fluorite-type mercuric fluoride
functional: DFT-LDA
bulk elastic modulus: 120 GPa
measured: bulk modulus 94.4 GPa (powder, high-pressure X-ray diffraction)

tetragonal magnesium hydride, +6.75% shear, axes [001] and [100]
functional: DFT (PBEsol)
bulk elastic modulus: 51 GPa
measured: unstrained MgH2 (TiO2 type, P42/mnm): bulk modulus 45 GPa

anatase TiO2 in I41/amd
functional: DFT (PBEsol)
bulk elastic modulus: 190 GPa
measured: bulk modulus 183 GPa (anatase)

HfCu2In in Fm-3m
functional: DFT-LDA
bulk elastic modulus: 151 GPa

W4Nb in R-3m
functional: PET-OMAD-S (machine-learned potential)
bulk elastic modulus: 265 GPa

Heusler LuPd2In in Fm-3m
functional: DFT (PBEsol)
bulk elastic modulus: 127 GPa

Y4AsP3 in Pm-3m
functional: DFT (PBEsol)
bulk elastic modulus: 89 GPa

MgGa2GeN4 in I-4
functional: PET-OMAD-S (machine-learned potential)
bulk elastic modulus: 167 GPa